| Crystal | Space group | System | Method | Result | expt. |
|---|---|---|---|---|---|
| W4SeTe7 | P3m1 | - | rev-vdW-DF2 | lattice parameter along the a axis 3.506 angstrom; cell length c 27.98 angstrom | - |
| monoclinic HgSnSeTe | Pm, #6 | As replacing Se (next to 1 Hg and 5 Sn), 12.5% As-doped, -1.6% (100) epitaxial strain ({100} in tetragonal indexing) | rVV10 | lattice parameter along the a axis 4.432 angstrom; b 4.261 angstrom; cell length c 12.33 angstrom; average distance from the impurity site to the 6 nearest atoms 2.964 angstrom; change in cell volume per atom 0.306 % | - |
| trigonal TiZrHfN3 | P3m1, #156 | F replacing N (next to 3 Hf and 3 Zr), 1-in-12 replacement | PBEsol | lattice parameter along the a axis 3.155 angstrom; cell length c 7.646 angstrom; average distance from the impurity site to the 6 nearest atoms 2.387 angstrom; change in cell volume per atom 1.297 % | - |
| InGaAl2N4 | R3m | - | PBE | lattice parameter along the a axis 3.246 angstrom; cell length c 32.12 angstrom | - |
| rhombohedral AgHF2 (silver hydrogen fluoride) | R-3m, #166 | Cl replacing F, 1-in-16 replacement | PBE | lattice parameter along the a axis 3.875 angstrom; cell length c 14.41 angstrom; mean dopant–nearest-neighbour distance 1.802 angstrom; change in cell volume per atom 4.149 % | - |
| Mo6PtAl | Pm-3 | Ag substituting for Pt, 1 in 4 | PBEsol | lattice parameter along the a axis 4.946 angstrom; average distance from the impurity site to the 12 nearest atoms 2.788 angstrom; change in cell volume per atom 0.263 % | - |
| antimonselite (antimony triselenide) | - | As replacing Se (3-fold site), 1-in-24 replacement | r2SCAN+D3(BJ) | lattice parameter along the a axis 12.13 angstrom; b 3.973 angstrom; cell length c 11.44 angstrom; average distance from the impurity site to the 3 nearest atoms 2.695 angstrom; change in cell volume per atom -0.465 % | - |
| rhombohedral CdPb3Se2Te2 | R3m, #160 | Sb replacing Se (next to 6 Pb), Sb doping level: 25% | PBEsol | lattice parameter along the a axis 4.343 angstrom; cell length c 43.07 angstrom; average distance from the impurity site to the 6 nearest atoms 3.106 angstrom; change in cell volume per atom 0.820 % | - |
| AgCrSe2 | R3m | S substituting for Se (6-fold site), 1 in 14 | PBE | lattice parameter along the a axis 3.737 angstrom; cell length c 21.02 angstrom; average distance from the impurity site to the 6 nearest atoms 2.550 angstrom; change in cell volume per atom -1.234 % | - |
| tetragonal InBSb2 | P-4m2, #115 | - | r²SCAN | lattice parameter along the a axis 4.094 angstrom; cell length c 6.194 angstrom | - |
| MgAl | - | (11-20) film, about 9 Å thick ({110} on the underlying cubic axes) | PBE | lattice parameter along the a axis 5.137 angstrom; b 5.300 angstrom; average nearest-neighbour interatomic distance 2.883 angstrom; thickness t measured between outermost atomic centres 7.678 angstrom | - |
| tetragonal Ni2Mn2Co2CuFe | P4mm, #99 | - | PBE | lattice parameter along the a axis 2.860 angstrom; cell length c 5.717 angstrom; theoretical density 8.245 g cm⁻³; average nearest-neighbour interatomic distance 2.458 angstrom; mean separation ⟨d⟩ between iron and its 8 closest neighbors 2.478 angstrom; mean separation ⟨d⟩ between copper and its 8 closest neighbors 2.477 angstrom | - |
| SnZrPtSe6 | - | In replacing Sn in a sheet, 1-in-4 replacement | PBEsol | lattice parameter along the a axis 6.370 angstrom; thickness t measured between outermost atomic centres 3.336 angstrom; average distance from the impurity site to the 6 nearest atoms 2.750 angstrom; relative variation of the area per atom -1.765 % | - |
| fct iron platinum | - | +1.6% biaxial strain in the (001) plane | PBE | lattice parameter along the a axis 2.767 angstrom; cell length c 3.708 angstrom | unstrained FePt (P4/mmm): a = 2.722, c = 3.7 Å (diffraction) |
| hexagonal Nb5HfN6 | P-6m2, #187 | C replacing N (site 2 of 3), C doping level: 16.7% | PBEsol | lattice parameter along the a axis 3.000 angstrom; cell length c 16.42 angstrom; average distance from the impurity site to the 6 nearest atoms 2.187 angstrom; change in cell volume per atom 1.060 % | - |
| cubic Cu4AgZr | F-43m, #216 | W replacing Zr, 1-in-4 replacement | PBEsol | lattice parameter along the a axis 6.864 angstrom; average distance from the impurity site to the 16 nearest atoms 2.842 angstrom; change in cell volume per atom -1.737 % | - |
| cubic CuCo3 | Pm-3m, #221 | - | PBE | lattice parameter along the a axis 3.550 angstrom; theoretical density 8.921 g cm⁻³; average nearest-neighbour interatomic distance 2.510 angstrom; shortest interatomic distance 2.510 angstrom | - |
| Fe4CoNi3 | Cmmm | - | PBE | lattice parameter along the a axis 5.054 angstrom; b 14.24 angstrom; cell length c 2.515 angstrom | - |
| trigonal ordered MoSSe0.5Te0.5 | P3m1, #156 | -3% biaxial strain in the (0001) plane | PBE+D3(BJ) | lattice parameter along the a axis 3.166 angstrom; cell length c 12.72 angstrom | - |
| rhombohedral RbCl (rubidium chloride) | R-3m, #166 | Se replacing Cl, +1% biaxial strain in the (111) plane, 1/16 doping | PBE | lattice parameter along the a axis 5.713 angstrom; cell length c 6.922 angstrom; average distance from the impurity site to the 8 nearest atoms 3.551 angstrom; change in cell volume per atom 0.946 % | - |
| orthorhombic Al2CrMnO4Cl4 | Fmm2, #42 | - | rVV10 | lattice parameter along the a axis 6.510 angstrom; b 7.431 angstrom; cell length c 15.56 angstrom; theoretical density 3.236 g cm⁻³; average nearest-neighbour interatomic distance 2.049 angstrom; average layer-to-layer distance 7.780 angstrom | - |
| PbSnBr4 | C2/m | - | rev-vdW-DF2 | lattice parameter along the a axis 12.88 angstrom; b 4.377 angstrom; cell length c 7.580 angstrom; theoretical density 5.119 g cm⁻³; average nearest-neighbour interatomic distance 3.022 angstrom; lattice angle β of the conventional cell 101.3 degrees | - |
| eta-Ru2Zr4N | - | - | r²SCAN | lattice parameter along the a axis 12.37 angstrom | a = 12.3 Å (powder, X-ray diffraction) |
| hexagonal Al5BaO9 | P63/mmc, #194 | - | PBE | lattice parameter along the a axis 5.702 angstrom; cell length c 13.51 angstrom | - |
| orthorhombic CuNaSe | Cmme, #67 | Cd replacing Cu, +0.8% biaxial strain in the (110) plane, 1/8 doping | PBE | lattice parameter along the a axis 5.935 angstrom; b 5.853 angstrom; cell length c 6.953 angstrom; average distance from the impurity site to the 12 nearest atoms 2.987 angstrom; change in cell volume per atom 3.141 % | - |
| orthorhombic ZnBe3O4 | Amm2, #38 | - | PBE | lattice parameter along the a axis 2.799 angstrom; b 6.794 angstrom; cell length c 7.273 angstrom | - |
| cubic Te (tellurium) | Pm-3m, #221 | - | PBE | lattice parameter along the a axis 3.192 angstrom; theoretical density 6.517 g cm⁻³; average nearest-neighbour interatomic distance 3.192 angstrom; shortest interatomic distance 3.192 angstrom | Te (hexagonal-rhombohedral, P3121): density 6.24 g/cm³ (293 K) |
| trigonal Si2CGe | P3m1, #156 | - | r²SCAN | lattice parameter along the a axis 3.473 angstrom; cell length c 11.69 angstrom | - |
| delafossite AgInO2 | R-3m | - | PBEsol | lattice parameter along the a axis 3.283 angstrom; cell length c 18.81 angstrom; theoretical density 7.225 g cm⁻³; average nearest-neighbour interatomic distance 2.091 angstrom; mean separation ⟨d⟩ between indium and its 6 closest neighbors 2.179 angstrom | a = 3.276, c = 18.875 Å (3-layer polytype, powder X-ray diffraction) |
| monoclinic PdNi3Si4 | Pm, #6 | In replacing Si (site 4 of 4), In doping level: 6.25% | PBEsol | lattice parameter along the a axis 5.319 angstrom; b 3.337 angstrom; cell length c 5.766 angstrom; average distance from the impurity site to the 8 nearest atoms 2.616 angstrom; change in cell volume per atom 2.159 % | - |
| LiI (lithium iodide) | - | (110) thin film, ~11 Å thick | PBE | lattice parameter along the a axis 4.256 angstrom; b 6.019 angstrom; average nearest-neighbour interatomic distance 2.862 angstrom; thickness t measured between outermost atomic centres 8.657 angstrom | - |
| spinel cadmium chromite | Fd-3m, #227 | Al replacing Cd, 1-in-4 replacement | r²SCAN | lattice parameter along the a axis 8.560 angstrom; average distance from the impurity site to the 4 nearest atoms 1.837 angstrom; change in cell volume per atom -2.657 % | - |